First-principles data

DFT (LDA) predicts that zirconium monotelluride (P4/nmm) ((001)-plane biaxial strain: +1.2%) has an average volume per atom of 23.6 Å³ per atom. When unstrained ZrTe (P-6m2) is measured, the volume is 23.68 Å³/atom (diffraction).
DFT (PBEsol) predicts that In2Al2PSb3 (R3m) (-2% biaxial strain in the (0001) plane) has an average volume per atom of 28.6 Å³ per atom.